First-principles data

When AgCuCr3O7 (Fmmm) is calculated with PBE+U, the magnetic moment is 0.5 μ_B/atom.
When K2BaSnO4 (C2/m) (+1.2% isotropic strain within the (100) plane) is calculated with HSE06@PBE, the computed energy gap is 3.2 eV.
We ran SevenNet-0 (machine-learned potential) on In2AlGaS6 (P-6m2) and found that its V/N is 22 Å³/atom.
We ran LAK on InAl3C3 (P-6m2) and found that its D(E) averaged from about 0.2 eV below to about 0.2 eV above E_F is 0.170 states/eV per atom.
When Hg2PF (R3m) is calculated with PET-MAD-S 1.6 (machine-learned potential), the elastic stiffness c44 is 6.00 GPa, the Voigt-Reuss-Hill Poisson ratio ν_VRH is 0.421, the polycrystalline longitudinal sound velocity is 2.477 km s⁻¹, the S-wave velocity of the polycrystalline material is 0.916 km s⁻¹ and the elastic Debye temperature θ_D is 108.2 K.
When Cu3In5Sn3Sb (Amm2) (under uniaxial strain of -0.8% in the [010] direction) is calculated with revPBE+D3(BJ), the D(E) averaged from about 0.4 eV below to about 0.4 eV above E_F is 0.400 states/eV per atom.
When CeMg2Si2-type BaPd2As2 is calculated with r²SCAN (remark: without LO-TO splitting), the maximum zone-center phonon frequency (no LO-TO splitting) is 217 cm⁻¹.
We ran LDA on hexagonal gallium monosulfide and found that its V/N is 21 Å³/atom. As measured, GaS (P63/mmc) has a volume of 21.57 Å³/atom (diffraction).
When InSbSeTe2 (Imm2) is calculated with PBEsol, the a-axis lattice constant is 4.261 angstrom, the b-axis lattice constant is 6.055 angstrom, the c-axis length is 22.04 angstrom, the density is 6.668 g/cm³, the average distance from each atom to its closest neighbor is 2.963 angstrom and the shortest In nearest-neighbour distance is 2.954 angstrom.
We ran r2SCAN+rVV10 on GeSc2SeTe3 (Imm2) (remark: doubtful: it includes the strain energy of another functional's geometry) and found that its heat of formation is -1.0 eV atom⁻¹.
When Cs2PdBr3Cl (Amm2) is calculated with PBEsol (remark: doubtful), the electron effective mass is 1.06 m_0.
When RuNi3Si8 (C2/m) is calculated with PET-OMat-S (machine-learned potential), the B_0 is 158 GPa.
When Al2SiO5 (C2/c) is calculated with LDA (remark: doubtful: it includes the strain energy of another functional's geometry), the heat of formation is -3.3 eV atom⁻¹. Experimentally, Al2SiO5 (sillimanite, Pnma) has a formation enthalpy of -2587.8 kJ/mol, or -3.3526 eV/atom (298 K).
When Y2NP (R-3m) (-0.8% uniaxial strain along [1-100]) is calculated with PBEsol, the D(E) averaged from about 0.2 eV below to about 0.2 eV above E_F is 0.140 states/eV per atom, the total energy per atom referenced to zero strain is 0.576 meV/atom and the tension-positive uniaxial stress is -1.234 GPa.
We ran PBE+D3(BJ) on Cs2CaH2Cl2 (P4/mmm) and found that its density is 2.946 g/cm³, its average distance from each atom to its closest neighbor is 2.751 angstrom, its a-axis lattice constant is 4.755 angstrom, its c-axis length is 9.446 angstrom and its average distance from the Cs site to its 8 nearest neighbors is 3.360 angstrom.
When W3MoO12 (R-3) (+1% isotropic strain within the (11-20) plane) is calculated with PBE, the total energy per atom referenced to zero strain is 3.286 meV/atom and the average in-plane stress (tensile positive) is 4.018 GPa.
We ran HSE06@PBE on InBN2 (P-62m) and found that its computed energy gap is 2.3 eV.
When diniobium pentoxide (Nb2O5) (Cmmm) is calculated with PBE (remark: doubtful: it includes the strain energy of another functional's geometry), the heat of formation is -2.7 eV atom⁻¹. As measured, Nb2O5 (α, P2/m) has a formation enthalpy of -1899.5 kJ/mol, or -2.8125 eV/atom (298 K).
When PbVB3O7 (Cmme) is calculated with PBE+U, the magnetic moment is 0.0 μ_B/atom.
We ran PBEsol on cubic Y2O3 (Ia-3) (at 8 GPa) and found that its V/N is 14 Å³/atom. Experiment gives Y2O3 (Ia-3) at ambient pressure a volume of 14.81 Å³/atom (diffraction).
When AlGa2P3 (I-4m2) (+2% isotropic strain within the (001) plane) is calculated with HSE06@PBE, the computed energy gap is 2.0 eV.
When 6H-zinc monosulfide (P63mc) is calculated with GLLB-SC, the computed energy gap is 3.8 eV. As measured, ZnS (P63mc) has a band gap of 3.84 eV (6H).
We ran WC on SnPb2S3 (Immm) (+1.5% isotropic strain within the (001) plane) and found that its total energy per atom referenced to zero strain is 3.673 meV/atom and its average in-plane stress (tensile positive) is 1.587 GPa.
When Mo4SSe7 (Pm) (-3% biaxial strain in the (001) plane) is calculated with r2SCAN+D3(BJ), the maximum distance from S to its first-shell neighbors is 2.390 angstrom and the perpendicular strain ε_⊥ along the (001) normal is 1.369 %.